Computed values

| formula | space group | case | theory | remark | result | lab value |
|---|---|---|---|---|---|---|
| Al6As5P | Cm | - | GGA-PBE | - | minimum atomic pair distance r_min 2.402 angstrom | - |
| CoAg | R-3m | neutral antisite cobalt on the silver sublattice, supercell of 32 atoms, under cobalt-rich conditions | GGA-PBEsol | - | formation energy 0.77 eV | - |
| Ge (germanium) | - | - | GFN1-xTB (tight binding) | - | density of states within about 0.4 eV of the Fermi energy 0.060 states/eV per atom; isotropic shear modulus μ (Hill approximation) 33.71 GPa; E_VRH 87.05 GPa; elastic tensor component C11 104.9 GPa; elastic tensor component C12 51.78 GPa; elastic tensor component C44 39.53 GPa | shear modulus 53.82 GPa (cubic, 298 K), Young's modulus 131.1 GPa (298 K), C11 124 GPa (diamond, 298 K, ultrasound), C12 47.9 GPa (single crystal, 293 K, ultrasonic), C44 66.8 GPa (single crystal, 293 K, high purity) |
| (110) Mn2CdSi surface | P4/mmm | t_film = 3.9 Å | GGA-PBEsol | - | magnetization M 1.58 μB per atom | - |
| (110) TiNiCu surface | I4mm | t_film = 6.5 Å | LDA | - | E_vac − E_F 4.77 eV | - |
| CsPbBrCl2 | P4/mmm | - | PET-OMAD-S (machine-learned potential) | - | ΔH_f -1.49 eV per atom | - |
| wurtzite GaP | P63mc | (10-10) surface, 6.7 Å film | revPBE | - | ionisation energy 5.23 eV | GaP (F-43m): ionisation energy 6.05 eV |
| HfTiSn2S8 | C2/m | - | LDA | doubtful: it includes the strain energy of another functional's geometry | ΔH_f -0.94 eV per atom | - |
| Ge2SnSiO8 | P1 | - | SevenNet-l3i5 (machine-learned potential) | - | ΔH_f -1.82 eV per atom | - |
| Al2PbGeI2 | P3m1 | 2D sheet, layer count 1 | LDA | - | ΔH_f -0.25 eV per atom | - |
| δ-tungsten mononitride | P-6m2 | substitutional oxygen impurity at the nitrogen site, sublattice concentration 1/18 | LDA | doubtful: it includes the strain energy of another functional's geometry | substitution energy 0.00 eV | - |
| MoP2 (molybdenum diphosphide) | C2/m | (100) slab, t_film = 3.7 Å | GGA-PBE | doubtful: it includes the strain energy of another functional's geometry | surface energy γ 1.50 J/m2 | - |
| ordered Cs0.5Rb0.5O | Imm2 | - | GGA-PBEsol | - | volume per atom 23.6 Å³/atom | - |
| HfVTe4 | P2/m | 2D sheet, layer count 1 | PBE+D3(BJ) | - | density of states within about 0.2 eV of the Fermi energy 0.524 states/eV per atom; spin polarization near the Fermi level 56.73 %; maximum atom-resolved spin moment 1.504 μ_B | - |
| zinc-blende gallium(III) nitride | F-43m | substitutional oxygen impurity at the nitrogen site, sublattice concentration 1/16 | GGA-PBE | doubtful | substitution energy -1.07 eV | - |
| SnCu | - | slab cut parallel to the (10-10) plane, about 11 Å thick, with bismuth in place of the outermost tin | RPBE | doubtful | density of states within about 0.2 eV of the Fermi energy 0.396 states/eV per atom | - |
| (11-20) NbGaC2 surface | P-3m1 | t_film = 3.5 Å | GGA-PBE | doubtful: it includes the strain energy of another functional's geometry | surface energy γ 1.74 J/m2 | - |
| Ge7C | P-43m | neutral vacancy on the germanium sublattice (next to 4 Ge), calculated in a cell of 32 atoms | GGA-PBE | - | density of states within about 0.4 eV of the Fermi energy 0.259 states/eV per atom | - |
| (001) CuTaS3 surface | Pnma | t_film = 5.8 Å | HSE06 | - | theoretical direct gap E_g,dir 1.296 eV | CuTaS3 (Pnma): optical gap 1.0 eV (roughly, at an unstated temperature, by diffuse reflectance, on a powder) |
| (010) GaAlB2N4 surface | Cm | t_film = 4.2 Å | GGA-PBEsol | - | conduction band minimum below the vacuum level 4.01 eV | - |
| (11-20) KGdOSe surface | R3m | t_film = 5.8 Å | GGA-PBE | - | conduction band minimum below the vacuum level 2.48 eV | - |
| Ag2AlInCl8 | P-1 | - | GGA-PBE | - | m_e* 0.58 mₑ | - |
| RhCo3Si4 | R3 | (0001) biaxial strain ε = +1.6% (a {111} plane of the underlying cubic structure) | LAK | - | theoretical electronic gap between occupied and empty levels 0.000 eV | - |
| Li6PtPb2 | P-62m | - | GGA-PBE | doubtful | density of states within about 0.4 eV of the Fermi energy 0.256 states/eV per atom | - |
| Zn5SeTe4 | I-4 | (100) surface, 18.9 Å film | GGA-PBE | - | ionisation energy 5.18 eV | - |
| Sc5AlN6 | C2/m | substitutional titanium impurity at the scandium site (site 1 of 3), sublattice concentration 1/10 | AM05 | - | theoretical electronic gap between occupied and empty levels 0.000 eV | - |
| Al5In3P2As2Sb4 | Cm | - | PBE+D3 | - | volume per atom 27.6 Å³/atom | - |
| (001) C49 zirconium disilicide surface | - | t_film = 3.7 Å | LDA | - | E_vac − E_F 4.40 eV | ZrSi2 (Cmcm): work function 3.95 eV |
| MgBrI | P3m1 | 2D sheet, N = 3 layers | PBE+D3(BJ) | - | energy of cleavage 0.22 J/m2 | - |
| ordered Ta1.5Nb0.5O5 | Amm2 | neutral vacancy on the oxygen sublattice (site 1 of 6), 28-atom host supercell, chemical potentials taken from the elemental phases | MACE-MPA-0+D3(BJ) (machine-learned potential) | - | formation energy 5.60 eV | - |
| (110) BNbO4 surface | I4_1/amd | t_film = 6.5 Å | GGA-PBE | - | ionisation energy 7.80 eV | - |
| (010) Nb2S5 surface | Pmmn | t_film = 15.1 Å | LDA | - | E_vac − E_F 5.58 eV | - |